Calculated properties

orthorhombic Sb2Se3, neutral selenium vacancy (2-fold site), 40-atom host supercell by PBE+D3(BJ) -> theoretical largest gap near EF 0.377 eV, theoretical ε(lowest unoccupied) − ε(highest occupied) 0.377 eV [measured: undoped Sb2Se3 (orthorhombic, Pnma): band gap 1.2 eV (0 K, approximate)]
trigonal O2Zr [P-3m1] by HSE06@PBE -> theoretical largest gap near EF 5.870 eV, theoretical ε(lowest unoccupied) − ε(highest occupied) 5.870 eV [measured: O2Zr (P21/c): band gap 5.5 eV]
zinc-blende AlP [F-43m], neutral lithium in an interstitial position, 54-atom host supercell by r2SCAN -> theoretical largest gap near EF 1.883 eV, theoretical ε(lowest unoccupied) − ε(highest occupied) 0.000 eV [measured: undoped AlP (F-43m): band gap 2.45 eV (300 K)]
PbSi5C6 [P3m1] by r2SCAN -> theoretical largest gap near EF 0.391 eV, theoretical ε(lowest unoccupied) − ε(highest occupied) 0.391 eV
rhombohedral As5Ga6Sb [R3], substitutional silicon on the gallium site (site 3 of 4), 1/12 substitution by r²SCAN+D3(BJ) -> theoretical largest gap near EF 0.294 eV, theoretical ε(lowest unoccupied) − ε(highest occupied) 0.000 eV
Si3Ge2Sn [P3m1] by TASK -> theoretical largest gap near EF 0.854 eV, theoretical ε(lowest unoccupied) − ε(highest occupied) 0.854 eV
trigonal Cd2S2SeZn [P3m1], substitutional arsenic on the sulfur site (next to 3 Cd and 1 Zn), 12.5% As-doped by PBE0 -> theoretical largest gap near EF 1.085 eV, theoretical ε(lowest unoccupied) − ε(highest occupied) 0.000 eV, maximum local spin moment 0.301 μB
InGaAlP3 [Imm2] by LDA -> theoretical largest gap near EF 1.194 eV, theoretical ε(lowest unoccupied) − ε(highest occupied) 1.194 eV
monoclinic As4Ga5P [Cm], neutral antisite phosphorus on the arsenic sublattice (site 2 of 4), 30-atom host supercell by HSE06@PBE -> theoretical largest gap near EF 1.501 eV, theoretical ε(lowest unoccupied) − ε(highest occupied) 1.501 eV [measured: GaP0.2As0.8 (alloy, F-43m): band gap 1.67 eV (polycrystal, 1e+17 carriers per cm³, 300 K, direct, electroreflectance)]
rhombohedral GaN4ScY2 [R-3m] by LDA -> theoretical largest gap near EF 0.500 eV, theoretical ε(lowest unoccupied) − ε(highest occupied) 0.500 eV
monoclinic NiPS3 [C2/m], neutral antisite phosphorus on the nickel sublattice, 30-atom host supercell by PBE (remark: doubtful: the moment doesn't fit the electron count, so bands are partly filled on this k-mesh) -> theoretical largest gap near EF 0.413 eV, theoretical ε(lowest unoccupied) − ε(highest occupied) 0.000 eV [measured: undoped NiPS3 (monoclinic, C2/m): optical gap 1.6 eV]
trigonal Ga4SSe2Te [P3m1], substitutional germanium on the gallium site (site 3 of 4), 1/16 substitution by PBE+D3(BJ) -> theoretical largest gap near EF 0.238 eV, theoretical ε(lowest unoccupied) − ε(highest occupied) 0.000 eV